hexagonal germanium diselenide (P6_3/mmc, No. 194) | HSE06 | calculated E_gap 0.00 eV [expt.: GeSe2 (amorphous): optical gap 2.1 eV (298 K)]
orthorhombic Te1 Zr2 (Cmcm, No. 63), (010)-plane biaxial strain: +3%, cell clamped out of plane | HSEsol+SOC | calculated E_gap 0.00 eV
rhombohedral Ge1 Pb4 S2 Se3 (R-3m, No. 166), (11-20)-plane biaxial strain: -1.5%, cell clamped out of plane | r²SCAN | calculated E_gap 0.34 eV
triclinic C10H8Cl2F2N2Pt (P-1, No. 2), pressure: 1 GPa | r2SCAN+D3(BJ) | calculated E_gap 2.56 eV
monoclinic Al4 Ga3 In1 N2 Sb6 (Cm, No. 8) | HSE12s | calculated E_gap 0.23 eV
C24H16F4I2N2 (P-1), -1.2% uniaxial strain along [010] | r2SCAN+D3(BJ) (remark: doubtful: the cells may differ in a second way, such as a distortion that only some of them made, so their differences needn't come from the stated change) | calculated E_gap 3.55 eV
Ta4Nb5 (I4/mmm) | HSE06 | calculated E_gap 0.00 eV
monoclinic Al1 Ga1 O3 (C2/c, No. 15), ε_biax = +0.8% in the (001) plane | DD-r2SCANH | calculated E_gap 6.25 eV [expt.: Al1 Ga1 O3 (alloy, R-3c): band gap 6.45 eV (film, XPS energy-loss onset)]